{"compound": "Cs2NbVO6", "space_group": "Pmc21, No. 26", "system": "treated as non-magnetic", "method": "r2SCAN", "cell volume per atom [Å3/atom]": 20.2}
{"compound": "NdNi2As2", "space_group": "P4/nmm, No. 129", "method": "LDA", "cell volume per atom [Å3/atom]": 15.7, "experiment": "volume 16.15 Å³/atom (diffraction)"}
{"compound": "Rb26Si6O25", "space_group": "P-1, No. 2", "method": "r2SCAN", "cell volume per atom [Å3/atom]": 21.6}
{"compound": "TlScSe2", "space_group": "P63/mmc, No. 194", "system": "treated as non-magnetic", "method": "r²SCAN+rVV10", "cell volume per atom [Å3/atom]": 25.6}
{"compound": "Rh4P3Te5", "space_group": "R3, No. 146", "method": "r2SCAN", "cell volume per atom [Å3/atom]": 19.7}
{"compound": "MgNbN2", "space_group": "R-3m, No. 166", "method": "r2SCAN", "cell volume per atom [Å3/atom]": 10.4}
{"compound": "LaRh3Si2", "space_group": "Imma", "method": "r²SCAN+rVV10", "cell volume per atom [Å3/atom]": 16.3}
{"compound": "Bi2NF3", "space_group": "P-4m2", "method": "r²SCAN+rVV10", "cell volume per atom [Å3/atom]": 14.8}
{"compound": "α-GdB3O6", "method": "r2SCAN", "cell volume per atom [Å3/atom]": 9.8, "experiment": "volume 9.81 Å³/atom (diffraction)"}
{"compound": "La2GdAcO6", "space_group": "Pm, No. 6", "method": "r2SCAN", "cell volume per atom [Å3/atom]": 16.4}
{"compound": "HfZrBi", "space_group": "P4/nmm, No. 129", "method": "r²SCAN+rVV10", "cell volume per atom [Å3/atom]": 24.4}
{"compound": "K2Au2ZrTe4", "space_group": "C222, No. 21", "method": "r²SCAN+rVV10", "cell volume per atom [Å3/atom]": 32.0}
{"compound": "gurimite (Ba3V2O8)", "method": "r2SCAN", "cell volume per atom [Å3/atom]": 15.9, "experiment": "volume 15.79 Å³/atom (diffraction)"}
{"compound": "RbKNb2N4", "space_group": "Pbca, No. 61", "method": "r2SCAN", "cell volume per atom [Å3/atom]": 18.6}
{"compound": "CuIrO2", "space_group": "R-3m, No. 166", "method": "r2SCAN", "cell volume per atom [Å3/atom]": 12.2}
{"compound": "LaAl6", "space_group": "P42/mnm", "method": "r2SCAN", "cell volume per atom [Å3/atom]": 19.6}